According to rev-vdW-DF2, O4 V3 (Fd-3m) has a density of states N(E) averaged over approximately EF ± 0.4 eV of 0.874 states/eV per atom, a spin polarisation near the Fermi level of 34.11 % and a maximum spin magnetic moment on a single atom of 1.589 μB.

According to PW91, Mn1 W1 (Pm-3m) (remark: not the ground state; doubtful) has a net magnetic moment μ of 0.22 μB per atom.

At the GGA-PBEsol level, Hf1 O6 Pb2 Sn1 (I4mm) shows a mass density of 9.646 g/cc, a ⟨dNN⟩ of 2.137 Å, a lattice constant a of 5.799 Å, a lattice parameter c of 8.268 Å and a ⟨dNN⟩ (Sn site, 6-fold coordination) of 2.054 Å.

At the GGA-PBE level, C2 Hf1 W1 (Fd-3m) shows a mass density of 14.13 g/cc, a ⟨dNN⟩ of 2.229 Å and a lattice constant a of 8.989 Å.

According to GGA-PBEsol, Bi1 Se1 Th1 (P4/nmm) has a cell volume per atom of 27.2 Å³/atom.

According to GFN1-xTB (tight binding), Mo3 S8 Ta1 (P-6m2) (-0.5% equibiaxial strain in (0001)) (remark: doubtful: it relaxed to a cell whose proportions differ from the given one's by over 8%) has a density of states N(E) averaged over approximately EF ± 0.4 eV of 0.213 states/eV per atom, an energy relative to the unstrained structure of 0.472 meV/atom and a direction-averaged in-plane stress σip (positive for tension) of -0.959 GPa.

According to LDA, Sn2GeSiO8 (I-4) has a formation energy from the elements of -2.16 eV per atom.

According to GGA-PBEsol, ordered Ge0.5Si0.5O2 (P-6m2) (remark: doubtful) has a directionally averaged hole effective mass (harmonic mean) of 1.850 m_e.

According to WC, Bi1 Pb1 (P4/mmm) (remark: doubtful: it includes the strain energy of another functional's geometry) has a formation energy from the elements of 0.05 eV per atom.

According to GGA-PBE, Hf1 O8 Ti2 Zr1 (P-1) (-1% equibiaxial strain in (001)) has an electron band mass of 0.99 m_e.

According to Tersoff (force field), zinc-blende Si0.5Ge0.5 (+3.38% shear deformation between [110] and [001]) (remark: without LO-TO splitting) has a highest phonon wavenumber at q = 0 (without LO–TO splitting) of 454 cm⁻¹. When Si0.5Ge0.5 (diamond-type random alloy, Fd-3m) is measured, the highest zone-centre phonon is 490 cm⁻¹ (film, 300 K, Raman scattering).

At the GGA-PBE level, Ag2 Pd1 Sn1 (Pm) (+0.8% strain applied along the [100] axis) shows a distance from silver to the furthest atom in its first coordination sphere of 3.160 Å and a mean transverse strain ε_trans of -0.271 %.

At the GGA-PBE level, In1 N6 Sc5 (P4/mmm) shows a calculated direct band gap of 0.161 eV.

At the GGA-PBEsol level, Nb1 Si4 Ti1 (F222) (+0.5% equibiaxial strain in (100)) shows a distance from niobium to the furthest atom in its first coordination sphere of 2.804 Å and a perpendicular strain ε⊥ along the (100) normal of -0.176 %.

According to GGA-PBEsol, Cd1 Ga4 Mg1 O8 (F-43m) (-1% equibiaxial strain in (001)) has an energy relative to the unstrained structure of 1.295 meV/atom and a direction-averaged in-plane stress σip (positive for tension) of -1.773 GPa.

According to r2SCAN+D4+SOC, delta-HAlO2 (Pmn21) has a bulk modulus of 179 GPa. When it is measured, the bulk modulus is 152 GPa (powder, static compression).

At the HSE06@PBE level, Al1 B5 N3 P3 (P-6m2) shows a calculated direct band gap of 0.934 eV.

At the GGA-PBEsol level, B20 manganese monogermanide (+0.75% equibiaxial strain in (001)) (remark: doubtful) shows a density of states N(E) averaged over approximately EF ± 0.2 eV of 0.610 states/eV per atom.

According to optB88-vdW, titanium monosilicide (Cmmm) has a cell volume per atom of 14.7 Å³/atom.

At the r²SCAN level, C4 Ge1 Si4 Sn1 (P3m1) ((10-10) plane strained biaxially by +2%, remaining dimensions unchanged) shows a ⟨dNN⟩ of 1.960 Å, a shortest C–X distance (X in the first shell) of 1.882 Å and a distance from carbon to the furthest atom in its first coordination sphere of 2.119 Å.

At the MACE-MPA-0 (machine-learned potential) level, Co2 Rh1 (P-6m2) (-2% strain applied along the [0001] axis) shows a cell volume per atom of 12.2 Å³/atom.

At the r²SCAN level, Mo1 Ru9 (P-6m2) (-1% equibiaxial strain in (0001)) shows a perpendicular strain ε⊥ along the (0001) normal of 0.580 %.

At the optB88-vdW level, H2 K1 Li1 Te2 (Pm) ([001] axis strained by +1.6%, remaining dimensions unchanged) shows a directionally averaged hole effective mass (harmonic mean) of 0.807 m_e.

At the PET-OMat-S (machine-learned potential) level, Ir1 O8 Ta3 (P2/m) shows a cell volume per atom of 11.9 Å³/atom.